PBE gives thallium monobromide (TlBr) [Fm-3m, No. 225] (at the lattice parameters of TlI) a Poisson's ratio (Hill average) of 0.248, a longitudinal speed of sound in a polycrystal of 1.569 km/s, a transverse speed of sound in a polycrystal of 0.909 km/s and an elastic Debye temperature of 84.49 K. When unstrained TlBr (CsCl type, Pm-3m) is measured, the Poisson's ratio is 0.324 (single crystal, 293 K, Hill average of single-crystal constants, ultrasonic pulse) and the transverse speed of sound is 1.096 km/s (single crystal, 298 K, Hill average of single-crystal constants, ultrasonic pulse). When unstrained TlBr (Pm-3m) is measured, the longitudinal speed of sound is 2.13 km/s (298 K). When unstrained TlBr (cubic, Pm-3m) is measured, the Debye temperature is 116 K (single crystal). r2SCAN+D3(BJ) gives aluminium antimonide (AlSb) [F-43m, No. 216] a Poisson's ratio (Hill average) of 0.263, a Vickers hardness (empirical estimate) of 4.925 GPa, a longitudinal speed of sound in a polycrystal of 4.888 km/s, a transverse speed of sound in a polycrystal of 2.774 km/s and an elastic Debye temperature of 298.4 K. Experiment gives it a Poisson's ratio of 0.268 (isotropic average of measured elastic constants), a Knoop hardness of 4 GPa, a longitudinal speed of sound of 4.91 km/s, a transverse speed of sound of 2.84 km/s and a Debye temperature of 292 K. revPBE predicts that scandium(III) nitride (ScN) [Fm-3m, No. 225] (at the lattice parameters of TiN) has a Poisson's ratio (Hill average) of 0.252, a longitudinal speed of sound in a polycrystal of 11.67 km/s, a transverse speed of sound in a polycrystal of 6.726 km/s and an elastic Debye temperature of 1041 K. In experiments on unstrained ScN (Fm-3m), the Debye temperature is 721 K. optB86b-vdW gives ZrRu3C [Pm-3m] a Poisson's ratio (Hill average) of 0.250, a longitudinal speed of sound in a polycrystal of 7.043 km/s, a transverse speed of sound in a polycrystal of 4.064 km/s and an elastic Debye temperature of 563.9 K. PBEsol predicts that cubic potassium metaniobate has a Poisson's ratio (Hill average) of 0.239, a longitudinal speed of sound in a polycrystal of 8.628 km/s, a transverse speed of sound in a polycrystal of 5.051 km/s and an elastic Debye temperature of 715.3 K. PBEsol predicts that cubic strontium titanium trioxide [Pm-3m, No. 221] has a Poisson's ratio (Hill average) of 0.239, a longitudinal speed of sound in a polycrystal of 8.148 km/s, a transverse speed of sound in a polycrystal of 4.774 km/s and an elastic Debye temperature of 692.3 K. Experiment gives it a Poisson's ratio of 0.24, a longitudinal speed of sound of 8.03 km/s (perovskite, isotropic aggregate value), a transverse speed of sound of 4.77 km/s (perovskite, isotropic aggregate) and a Debye temperature of 515 K (from heat capacity below 9 K, on a single crystal). PBEsol predicts that clausthalite (lead monoselenide) has a Poisson's ratio (Hill average) of 0.264, a longitudinal speed of sound in a polycrystal of 3.352 km/s, a transverse speed of sound in a polycrystal of 1.899 km/s and an elastic Debye temperature of 206.1 K. Measurements on PbSe (Fm-3m) find a Poisson's ratio of 0.291 (isotropic average of measured elastic constants), a longitudinal speed of sound of 3220 m/s (NaCl type), a transverse speed of sound of 1750 m/s (300 K, ultrasonic pulse-echo) and a Debye temperature of 141 K (rock-salt). PBE predicts that alpha-elemental tin has a Poisson's ratio (Hill average) of 0.262, a Vickers hardness (empirical estimate) of 3.062 GPa, a longitudinal speed of sound in a polycrystal of 3.424 km/s, a transverse speed of sound in a polycrystal of 1.946 km/s and an elastic Debye temperature of 193.6 K. Measurements on Sn (Fd-3m) find a Debye temperature of 210 K (gray, calorimetric, low-temperature limit). Measurements on Sn (I41/amd) find a Poisson's ratio of 0.36, a longitudinal speed of sound of 3.43 km/s and a transverse speed of sound of 1670 m/s (298 K, rolled). Measurements on Sn (bct, I41/amd) find a Vickers hardness of 5 kgf/mm², or 0.049 GPa (annealed). PBE gives ZB gallium monoarsenide a Poisson's ratio (Hill average) of 0.228, a Vickers hardness (empirical estimate) of 6.019 GPa, a longitudinal speed of sound in a polycrystal of 4.750 km/s, a transverse speed of sound in a polycrystal of 2.818 km/s and an elastic Debye temperature of 322.4 K. When it is measured, the Poisson's ratio is 0.244 (isotropic average of measured elastic constants), the Knoop hardness is 750 kgf/mm², or 7.35 GPa (300 K), the longitudinal speed of sound is 5.2 km/s (293 K), the transverse speed of sound is 3.35 km/s (300 K) and the Debye temperature is 340 K (zincblende).